When MoCu₃Te₄ [#215] is calculated with PBEsol, the unit cell dimension a is 5.774 angstrom, the mass per unit volume is 6.877 g cm⁻³ and the average nearest-neighbor distance is 2.556 angstrom. When WTa2S4Se2 [P-6m2] (-3% biaxial strain in the (0001) plane) is calculated with r2SCAN+D3(BJ), the unit cell dimension a is 3.215 angstrom, the c is 19.34 angstrom, the mass per unit volume is 7.978 g cm⁻³, the average nearest-neighbor distance is 2.466 angstrom, the shortest Ta nearest-neighbour distance is 2.440 angstrom and the distance from tantalum to the furthest atom in its first coordination sphere is 2.443 angstrom. We ran r2SCAN+D3(BJ) on bromine (Br) [#64] and found that its unit cell dimension a is 6.849 angstrom, its length of lattice vector b is 4.190 angstrom, its c is 8.684 angstrom, its mass per unit volume is 4.260 g cm⁻³, its average nearest-neighbor distance is 2.354 angstrom and its smallest separation between any bromine atom and another atom is 2.354 angstrom. In experiments on it, a = 6.67, b = 4.48, c = 8.72 Å (123 K, diffraction, on the paper's own axes) and the density is 4.1 g/cm³ (orthorhombic). When Ta7Si [I4/mmm] is calculated with r²SCAN, the unit cell dimension a is 4.640 angstrom, the c is 13.04 angstrom, the mass per unit volume is 15.31 g cm⁻³ and the average nearest-neighbor distance is 2.829 angstrom.